First-principles data

* rhombohedral Be$_{2}$Zn$_{3}$Se$_{3}$Te$_{2}$ (R3m, #160): DFT-PBEsol calculated electronic band gap 0.9 eV
* Ag6TeO6 (R-3): HISS+SOC calculated electronic band gap 1.8 eV
* orthorhombic Ni$_{2}$AgAl$_{3}$ (Cmmm, #65): DFT (LDA) calculated electronic band gap 0.0 eV
* tetragonal Ta$_{3}$W$_{5}$ (I$\bar{4}$m2, #119): DFT-HSE06 calculated electronic band gap 0.0 eV
* trigonal ScGa$_{5}$N$_{6}$ (P3m1, #156): r²SCANh calculated electronic band gap 3.2 eV
* Ca3SiO (Imma): BEEF-vdW calculated electronic band gap 0.3 eV; vs expt.: band gap 0.87 eV (powder, diffuse reflectance)
* hexagonal Ti$_{4}$C$_{2}$SSe (P$\bar{6}$m2, #187): HSE03+SOC calculated electronic band gap 0.0 eV
* B35 FeGe, uniaxial [1$\bar{1}$00] strain of -3.6%: DFT-r2SCAN calculated electronic band gap 0.0 eV; vs expt.: unstrained FeGe (hexagonal kagome (CoSn type), P6/mmm): band gap 0 eV (metallic, no gap)
* tetragonal HfWGeSi$_{3}$ (P4mm, #99): BEEF-vdW calculated electronic band gap 0.0 eV
* rhombohedral SnS$_{2}$ (R$\bar{3}$m, #166), +4.5% strain along [1$\bar{1}$00], no Poisson relaxation: r²SCAN+D3(BJ) calculated electronic band gap 1.4 eV; vs expt.: SnS2 (P-3m1): band gap 2.21 eV (single crystal, grown by chemical vapor transport)
* monoclinic HfMo$_{2}$O$_{8}$ (C2/c, #15): r²SCAN+SOC calculated electronic band gap 3.3 eV
* K6OPo2 (P-3m1): DFT-HSE06 calculated electronic band gap 2.1 eV
* rhombohedral NaLi$_{2}$MoF$_{6}$ (R$\bar{3}$, #148), uniaxial [0001] strain of +1.5%: mBJ calculated electronic band gap 4.6 eV
* defect stannite ZnGa$_{2}$Se$_{4}$: DFT-HSE06 calculated electronic band gap 2.1 eV; vs expt.: band gap 2.32 eV (defective stannite, single crystal, 298 K, optical absorption)
* orthorhombic PbZnSe$_{2}$ (Pmn2$_{1}$, #31), constrained to the HgZnSe$_{2}$ lattice: evGW@r²SCAN (remark: doubtful: a control may not isolate what it is meant to, or may not be quite as described) calculated electronic band gap 1.1 eV
* CdS (P3121): DFT-HSE06 (remark: doubtful: the cell's symmetry or starting geometry may have kept it from a lower structure) calculated electronic band gap 1.6 eV; vs expt.: CdS (P63mc): band gap 2.4 eV (bulk)
* cubic NbFe$_{4}$Au (F$\bar{4}$3m, #216): DFT-HSE06 calculated electronic band gap 0.0 eV
* rhombohedral Sc$_{6}$WO$_{12}$ (R$\bar{3}$, #148), sheared by +3.6% between the [1$\bar{1}$00] and [0001] axes: TPSSh calculated electronic band gap 4.2 eV
* cubic Ca$_{2}$Ge (Fm$\bar{3}$m, #225): LC-ωPBE calculated electronic band gap 4.8 eV
* AgCuIn2S4 (I-4): DFT-HSE06 calculated electronic band gap 1.3 eV
* orthorhombic WMoIrPt (Pmmm, #47): HSE12 calculated electronic band gap 0.0 eV
* monoclinic CaMg$_{2}$Al$_{2}$N$_{4}$ (Cm, #8): DFT-HSE06 calculated electronic band gap 3.4 eV
* CaMgSi (P4/nmm): DFT-PBEsol calculated electronic band gap 0.0 eV; vs expt.: CaMgSi (Pnma): band gap 0.26 eV (photoemission)
* trigonal HfTi$_{2}$S$_{2}$Se$_{4}$ (P3m1, #156), constrained to the HfSn$_{2}$S$_{2}$Se$_{4}$ lattice: rVV10 (remark: doubtful: the gap is so narrow that the bands may be crossed or inverted) calculated electronic band gap 0.1 eV